Calculated properties

Within GGA-PBEsol, Mn$_{4}$CoNi$_{3}$ (Fmm2, no. 42) is found to have a cell volume per atom of 10.7 Å³/atom.
Within MACE-MPA-0 (machine-learned potential), PuIn$_{3}$ (P4/mmm, no. 123) (remark: not the ground state) is found to have a cell volume per atom of 25.4 Å³/atom.
Pt$_{3}$Ag$_{5}$ (P4/mmm, no. 123) was studied in r²SCAN, where its cell volume per atom equals 16.4 Å³/atom.
Within GAM, Ba$_{3}$Sr$_{3}$SnPb$_{2}$Ge$_{3}$ (C2, no. 5) is found to have a cell volume per atom of 38.2 Å³/atom.
Within MACE-MPA-0 (machine-learned potential), Pb$_{4}$HgTe$_{5}$ (C2/m, no. 12) is found to have a cell volume per atom of 34.2 Å³/atom.
Within r²SCAN, Pd$_{2}$Co$_{3}$In$_{3}$ (P-62m, no. 189) is found to have a cell volume per atom of 16.7 Å³/atom.
BaBe$_{2}$CdB$_{2}$O$_{6}$F$_{2}$ (P-3, no. 147) was studied in r²SCAN, where its cell volume per atom equals 10.7 Å³/atom.
HfSTe (P-6m2) was studied in r²SCAN+rVV10, where its cell volume per atom equals 26.0 Å³/atom.
Within GGA-PBEsol, NbMoRuCo (F-43m, no. 216) (uniaxial strain ∥ [111]: +2.4%) is found to have a cell volume per atom of 14.1 Å³/atom.
Within r²SCAN, Ba$_{2}$CuInO$_{3}$S (P4/nmm, no. 129) is found to have a cell volume per atom of 17.8 Å³/atom.
Within HSE06+D3, C10H12P2O4 (P-1) is found to have a cell volume per atom of 10.8 Å³/atom.
Within GGA-PBEsol, Sc4RhAg3 (P4/mmm) is found to have a cell volume per atom of 18.5 Å³/atom.
Within PET-OMat-S (machine-learned potential), ScIrTiSi$_{2}$ (C2/m, no. 12) is found to have a cell volume per atom of 16.1 Å³/atom.
Si4H8N2S2 (C2/c) was studied in rVV10, where its cell volume per atom equals 13.8 Å³/atom.
Within PET-OMat-S (machine-learned potential), TiAl$_{7}$ (Fm-3m, no. 225) (+2% isotropic strain within the (001) plane) is found to have a cell volume per atom of 16.6 Å³/atom.
Within rigid-ion Morse (force field), Mg$_{2}$GeO$_{4}$ (I4/mmm, no. 139) (at 16 gigapascals) is found to have a cell volume per atom of 9.6 Å³/atom. In the lab, Mg2GeO4 (Fd-3m) at ambient pressure shows a volume of 10.01 Å³/atom (diffraction).